ordered In0.25Al0.75Sb0.5As0.5 (space group Amm2) | DFT (PBEsol) (remark: without LO-TO splitting) | ω_max(Γ): 338 cm⁻¹
PtZrS4, 2D form, uniaxial strain of +2% in the sheet plane, transverse to the shortest primitive vector, no Poisson relaxation | DFT (PBEsol) | ⟨d_NN⟩: 2.435 angstrom | distance between the outermost atomic planes: 2.958 angstrom | shortest Zr–neighbor distance in the first coordination shell: 2.549 angstrom | longest Zr–X distance (X = first-shell neighbor): 2.568 angstrom
linnaeite (tricobalt tetrasulfide), +1.5% strain applied along the [001] axis | r2SCAN meta-GGA | computed electronic band gap: 0.00 eV
AlCoAgTi (space group P4mm) | DFT-LDA | density of electronic states g(E) within roughly 0.2 eV on either side of the Fermi level: 0.913 states/eV per atom | mean Fermi speed: 2.595 10⁵ m/s | maximum local spin moment: 0.000 Bohr magnetons
nickel antimonide (space group F-43m) | DFT (PBEsol) | density of electronic states g(E) within roughly 0.2 eV on either side of the Fermi level: 0.805 states/eV per atom | mean Fermi speed: 7.017 10⁵ m/s | energy difference ΔE with respect to the P63/mmc phase: 548.5 meV atom⁻¹
ordered SrHf0.5Ti0.5O3 (space group P4/mmm), pressurized to 12 GPa | DFT (PBEsol) (remark: doubtful) | hole effective mass (harmonic mean over directions): 1.186 mₑ
LiNbO3-type magnesium metastannate | DFT (PBEsol) | D_calc: 5.665 g/cm3 | ⟨d_NN⟩: 2.040 angstrom
BiAgBa (space group P6_3/mmc) | r2SCAN meta-GGA | wavenumber of the lowest-lying optical phonon at the Brillouin zone centre (negative if imaginary): 38.71 cm⁻¹
SnHfGeSiO8 (space group Pmmm) | DFT (PBEsol) | computed minimum vertical band gap: 1.367 eV
TlSe-type TlInS2 (space group I4/mcm), +3% shear strain between [001] and [100] | AM05 | computed electronic band gap: 0.86 eV; vs measured: unstrained TlInS2 (monoclinic layered, C2/c): band gap 2.23 eV (300 K, optical measurements)
CdAs (space group Pbca) | HSE06@PBE (remark: doubtful: the step to a band edge, which was taken from another method's bands, may not hold here) | computed minimum vertical band gap: 0.608 eV
ordered MgS0.5Te0.5 (space group P3m1) | GW (G0W0@PBE) | computed electronic band gap: 2.90 eV